First-principles data

Task: estimate the DFT-PBEsol result for cubic Ag$_3$SeH [Pm$\bar{3}$m, cubic] (remark: without LO-TO splitting).
Answer: top zone-centre optical mode 424 cm^-1

Task: estimate the DFT (r2SCAN) result for C4Si [R3m] (-1.2% uniaxial strain along [0001]).
Answer: mean transverse strain ε$_{trans}$ 0.126 %

Q: What does hybrid DFT (HSE06) give for orthorhombic Mg$_8$SeTe$_7$ [Fmm2, orthorhombic] (biaxially strained by +1.5% in the (100) plane, cell otherwise fixed)?
A: The mean distance to the closest neighbouring atom is 2.754 Å, the d$_{min}$(Se–first shell) is 2.636 Å and the longest Se–neighbour distance in the first coordination sphere is 2.638 Å.

Task: estimate the ADP (force field) result for hcp Cu (biaxial ε$_∥$ = +4.5%, (0001) plane).
Answer: volume per atom 12.4 Å³ per atom
In the lab, unstrained Cu (Fm-3m) shows a volume of 11.81 Å³/atom (diffraction).